Q: What does r²SCAN give for tetragonal LiNi2P2 [I4/mmm]?
A: The density is 4.85 g/cm³, the energy above competing phases is -10 meV/atom, the cohesive energy is 4.18 eV/atom and the states at Fermi level is 0.48 per eV per atom.

Task: estimate the r²SCAN+rVV10 result for orthorhombic CsAgBr2 [Cmcm].
Answer: density-of-states mass of the electrons 0.33 mₑ, electron mass in the lightest direction 0.32 mₑ, electron mass in the heaviest direction 0.36 mₑ, electrons' distance to the next band at their edge 0.97 eV, density-of-states mass of the holes 4.91 mₑ and hole mass in the lightest direction 0.41 mₑ

Q: What does HSE give for RbCdScTe3 [R3m]?
A: The calculated band gap is 1.77 eV.

Task: estimate the PBE0 result for monoclinic Y2TiSiO7 [Cm].
Answer: formation energy -3.44 eV per atom

Q: What does r²SCAN+rVV10 give for MnGeTe2 [Pm]?
A: The hole mass in the heaviest direction is 0.25 mₑ, the holes' distance to the next band at their edge is 1.20 eV, the electrons' least distance to the next band, among the states near their edge is 0.07 eV and the holes' least distance to the next band, among the states near their edge is 0.98 eV.

Q: What does HSE give for rhombohedral KBiSe2 [R-3m]?
A: The calculated least direct gap is 2.11 eV.
As measured, KBiSe2 (alloy, Fm-3m) has a band gap of 0.84 eV (diffuse reflectance).

Q: What does r²SCAN+rVV10 give for rhombohedral Ca2Rh3Ir [R-3m]?
A: The density is 9.22 g/cm³, the energy above competing phases is 9 meV/atom, the cohesive energy is 5.36 eV/atom and the states at Fermi level is 0.78 per eV per atom.

Task: estimate the phonons alone in PBEsol, at 300 K result for tetragonal Li2Zn2Ge [I41/amd].
Answer: mean free path of electrons at 300 K 6.4 nm

Task: estimate the HSE result for monoclinic Na3MnO4F2 [C2].
Answer: calculated band gap 3.29 eV

Task: estimate the r²SCAN+rVV10 result for monoclinic ordered Rb0.5K0.5IO2F2 [P21].
Answer: static dielectric constant 6.6

Task: estimate the G₀W₀@r²SCAN result for CaBe2As2 [P-3m1].
Answer: least direct gap by G0W0 from r2SCAN 2.62 eV and excess of the least direct gap over the band gap by G0W0 from r2SCAN 0.91 eV

Task: estimate the r²SCAN result for tetragonal SrRe2O8 [P4/nnc] (remark: without LO-TO splitting).
Answer: highest zone-center phonon frequency 1022 cm⁻¹